Computed values

compound  space group  case  functional  remark  volume [Å³ per atom]  experiment
Ta2W3Ti2  R-3m, #166  -  DFT-HSE06  -  16  -
VGeO4  Cmmm  -  DFT-r2SCAN  -  10  -
Ta2Pt  I4/mmm, #139  -  revTPSS  -  17  -
rock-salt plutonium monoantimonide  -  -  DFT-PBEsol  -  29  volume 30.39 Å³/atom (diffraction)
CSe  P213  -  r2SCAN+D3(BJ)  doubtful: two programs disagree under rev-vdW-DF2  29  -
WRu  Pm-3m, #221  -  DFT (LDA)  -  14  -
PdInSn4  P4/mmm, #123  -  PET-OMAD-S (machine-learned potential)  -  26  -
chalcopyrite BeCN2  I-42d  -  DFT-HSE06  -  6  -
Cd3SbCl3  Pm-3m  -  optB88-vdW  -  27  -
ScNiPd3In  R3m  -  PET-OMat-S (machine-learned potential)  -  17  -
C9H10N2  P21, #4  -  HSE06+D3  -  9  volume 9.33 Å³/atom (153 K, diffraction)
Hf4MoIr3  I4/mmm, #139  -  vdW-DF-cx  -  17  -
NiAs-type scandium monotelluride  -  -  DFT-r2SCAN  -  26  -
Mg7S5Se2  R-3m, #166  ε_biax = -2.4% in the (0001) plane  MACE-MPA-0 (machine-learned potential)  -  18  -
Sc3InAlN5  R3m  +0.75% biaxial strain in the (10-10) plane  DFT-r2SCAN  -  11  -
L10 AuCu  P4/mmm, #123  ε_biax = -3% in the (100) plane  optB88-vdW  -  15  unstrained AuCu (P4/mmm): volume 14.39 Å³/atom (diffraction)